DFT results

PBE+D3(BJ) gives SnSTe [P21/m] (+3% (010) biaxial strain) an a of 6.281 angstrom, a unit cell dimension b of 3.799 angstrom, a c-axis length of 6.944 angstrom, a density of 5.585 g/cc, a nearest-neighbor distance averaged over all atoms of 2.730 angstrom and a shortest bond length from Sn to its first coordination sphere of 2.612 angstrom.
vdW-DF-cx predicts that PbZrO3 [Pnma] has a formation energy from the elements of -2.7 eV per atom.
DFT (PBE) predicts that NiSnP2O8 [C2/m] has a formation energy from the elements of -1.8 eV per atom.
MACE-MPA-0 (machine-learned potential) gives KAsGeO [R3m] (remark: doubtful: it relaxed to a cell whose proportions differ from the given one's by over 8%) a minimum optical phonon frequency ω_min at the Γ point (imaginary modes negative) of 37.54 1/cm.
HSE06@PBE predicts that CsCaBr3 [P63/mmc] has a calculated min. direct gap of 5.640 eV.
PET-OMAD-S (machine-learned potential) gives InAlTe3 [P63/mmc] (remark: without LO-TO splitting) a highest phonon wavenumber at q = 0 (without LO–TO splitting) of 314 1/cm.
MACE-MPA-0 (machine-learned potential) predicts that LuCu2InO4 [P-3m1] has a formation energy from the elements of -1.9 eV per atom.
DFT-LDA gives VSe2 [P-3m1] (on the lattice of SnSe2) a calculated energy gap of 0.0 eV.
DFT (PBEsol) predicts that Sr2HfTiO6 [Pmm2] (-1.5% biaxial strain in the (001) plane) has an energy difference ΔE with respect to the unstrained lattice of 6.400 meV per atom and an average in-plane stress (tensile positive) of -4.997 GPa.
mBJ predicts that HfZr2TiO8 [C222] (-3% biaxial strain in the (001) plane, other dimensions held) has a calculated energy gap of 4.1 eV.
SevenNet-l3i5 (machine-learned potential) gives an ultrathin sheet of TiTe2 a mean 2D Young's modulus of 33.02 N/m.
DFT-LDA gives kesterite-type Cu2ZnSnSe4 (uniaxial [110] strain of +2%) a calculated energy gap of 0.0 eV. Experiment gives unstrained Cu2ZnSnSe4 (I-4) a band gap of 1.0 eV.
DFT-LDA predicts that S [P3121] has a Hill shear modulus of 11.18 GPa, a Hill-averaged Young's modulus of 28.80 GPa, a single-crystal elastic constant C11 of 20.14 GPa, a single-crystal elastic constant C12 of 9.20 GPa and a single-crystal elastic constant C13 of 21.56 GPa. As measured, S (Fddd) has a Young's modulus of 19.4 GPa. As measured, S (orthorhombic, Fddd) has a shear modulus of 5.3 GPa (single crystal, 298 K, isotropic average).
PET-OMat-S (machine-learned potential) gives fcc CrH2 (remark: not the ground state) an average volume per atom of 6 Å³ per atom.
PET-OMat-S (machine-learned potential) gives MnPtF6 [R-3] (remark: not the ground state) an average volume per atom of 14 Å³ per atom. As measured, it has a volume of 13.30 Å³/atom (diffraction).
rSCAN gives NaAgCl2 [P3m1] an electron effective mass of 0.42 m_0.
PBE+D3(BJ) gives WMo2SnSe8 [P-6m2] (at the lattice parameters of WMo2VSe8) a nearest-neighbor distance averaged over all atoms of 2.578 angstrom and an average nearest-neighbor distance at the 6-coordinate Sn site of 2.743 angstrom.
PET-OMAD-S (machine-learned potential) gives HfMo3N4 [P-3m1] (-3% biaxial strain in the (0001) plane) an average volume per atom of 10 Å³ per atom.
DFT (PBE) gives InSe [I4/mcm] a minimum optical phonon frequency ω_min at the Γ point (imaginary modes negative) of -81.51 1/cm.
PET-OMat-S (machine-learned potential) gives MnO [R-3m] (-1% biaxial strain in the (0001) plane) an average volume per atom of 11 Å³ per atom. As measured, unstrained MnO (Fm-3m) has a volume of 10.98 Å³/atom (diffraction).
DFT (PBEsol) gives Sr2ZnN2 [I4/mmm] (-1% (100) biaxial strain) a minimum optical phonon frequency ω_min at the Γ point (imaginary modes negative) of 107.8 1/cm.
EAM (force field) gives Cu2AuAg [Pmm2] (+0.5% (001) biaxial strain) an average volume per atom of 15 Å³ per atom.
EAM (force field) gives AlAg [P4/mmm] a Hill shear modulus of 29.25 GPa, a Hill-averaged Young's modulus of 79.41 GPa, a single-crystal elastic constant C11 of 135.0 GPa, a single-crystal elastic constant C12 of 60.38 GPa, a single-crystal elastic constant C13 of 80.72 GPa and a single-crystal elastic constant C33 of 122.2 GPa.
MACE-MPA-0 (machine-learned potential) gives Y2Sc2AlInAs6 [P2/m] (remark: without LO-TO splitting) a highest phonon wavenumber at q = 0 (without LO–TO splitting) of 217 1/cm.
DFT (PBEsol) predicts that GeTaCSn [P3m1] (under an applied pressure of 6 GPa) has an a of 3.213 angstrom, a c-axis length of 15.62 angstrom, a density of 9.137 g/cc, a nearest-neighbor distance averaged over all atoms of 2.280 angstrom, a shortest bond length from C to its first coordination sphere of 2.011 angstrom and a first-shell C bond distance (max.) of 2.189 angstrom.
PET-OMAD-S (machine-learned potential) predicts that InGa2N3 [P3m1] has an energy measured from that of the Cm ordering with an unlike-pair fraction of 50% of 24.45 meV per atom.
PW91 gives Cs2AgGaCl6 [P-3m1] a calculated energy gap of 2.4 eV.
GFN1-xTB (tight binding) gives zinc blende SiGe (+1.2% (110) biaxial strain) (remark: without LO-TO splitting) a highest phonon wavenumber at q = 0 (without LO–TO splitting) of 327 1/cm. As measured, Si0.5Ge0.5 (diamond-type random alloy, Fd-3m) has a highest zone-centre phonon of 490 cm⁻¹ (film, 300 K, Raman scattering).
RPBE gives monoclinic Li2ZrO3 [C2/c] (+1% biaxial strain in the (001) plane, other dimensions held) (remark: doubtful) an orientationally averaged effective hole mass (harmonic average) of 1.504 m_0.
DFT (PBEsol) gives Ca2FeMoBi4 [P-4m2] a magnetic moment of 0.3 Bohr magnetons per atom.
DFT-LDA gives TiHf2VO8 [Pmmm] a density of 7.378 g/cc, a nearest-neighbor distance averaged over all atoms of 1.951 angstrom, an a of 3.060 angstrom, a unit cell dimension b of 6.528 angstrom, a c-axis length of 6.577 angstrom and an average nearest-neighbor distance at the 6-coordinate V site of 1.936 angstrom.
DFT (PBE) gives LuTaO4 [P-4m2] a density of 10.30 g/cc, a nearest-neighbor distance averaged over all atoms of 2.077 angstrom, an a of 3.564 angstrom, a c-axis length of 5.327 angstrom and an average nearest-neighbor distance at the 4-coordinate Lu site of 2.137 angstrom. Experiment gives LuTaO4 (phase not stated) a density of 9.75 g/cm³.